First-principles data

With r2SCAN+rVV10, we obtain for Li2MgSiTe4 in I-42m a net spin moment of 0.00 Bohr magnetons per atom.
With r²SCAN, we obtain for a (111)-oriented Sn4Au4Zr3 surface in P-43m (remark: may be polar) a specific surface energy of 1.32 J/m^2.
With r²SCAN, we obtain for GaScLa2O6 in P21/c a bulk modulus K of 174 GPa.
With r²SCAN, we obtain for a (112)-oriented magnesium metasilicate post-perovskite surface a specific surface energy of 0.80 J/m^2.
Calculations on Zr3Sc2C2O4 in P-3m1 with r²SCAN yield a density of 5.67 g/cm^3, an energy relative to the most stable decomposition products of 73 meV per atom, an E_coh of 7.29 eV/atom and an electronic density of states at the Fermi level N(EF) of 0.12 per eV per atom.
Calculations on Na2Si4O9 (sodium tetrasilicate) in C2/m with HSE yield a theoretical energy gap of 6.34 eV.
With r²SCAN, we obtain for Ga5CrB6O18 in P-1 a formation energy per atom of -2.37 eV/atom.
Calculations on a (20-25)-oriented ordered Cd2Ta0.5Nb1.5O7 surface in R-3m with r²SCAN yield a specific surface energy of 1.28 J/m^2.
Calculations on SnHgCs2S4 in P21/c with r2SCAN+rVV10 yield a density of 4.51 g/cm^3 and an E_coh of 3.16 eV/atom.
Calculations on W8HgSr15O40 in P1 with r²SCAN yield an average volume per atom of 13.9 Å³/atom.
With r²SCAN, we obtain for IrSi2 in Fm-3m a formation energy per atom of -0.53 eV/atom.
With r²SCAN, we obtain for the (311) surface of TaIrGe in F-43m (remark: may be polar) a specific surface energy of 2.79 J/m^2.
With HSE, we obtain for InBiSe3 in R3m a theoretical smallest direct band-gap energy Eg,dir of 1.62 eV, a theoretical electronic band gap Eg with SOC included of 0.94 eV, a density of 6.35 g/cm^3 and an energy relative to the most stable decomposition products of 24 meV per atom. Measurements on InBiSe3 (alloy, R-3m) find a band gap of 0.85 eV (film, optical).
Calculations on a (011)-oriented CaTe2O5 surface in P21/c with r²SCAN yield a specific surface energy of 0.41 J/m^2.
With r²SCAN, we obtain for K4Si5O12 in I-4 an area-averaged γ of the equilibrium crystal shape (ECS) of 0.23 J/m^2, a surface area fraction of the dominant form on the equilibrium crystal shape of 77 %, a flatness of the equilibrium crystal habit of 1, an elongation of the Wulff polyhedron of 4.24, a sphericity of the Wulff shape of 0.70 and an E_f of a 5 nm nanoparticle of -2.680 eV/atom.
With r2SCAN+rVV10, we obtain for the (100) surface of spinel ZnGa2O4 in Fd-3m a depth of the valence band maximum below the vacuum level in semilocal DFT of 6.85 eV and an electron affinity at the semilocal level of 3.61 eV.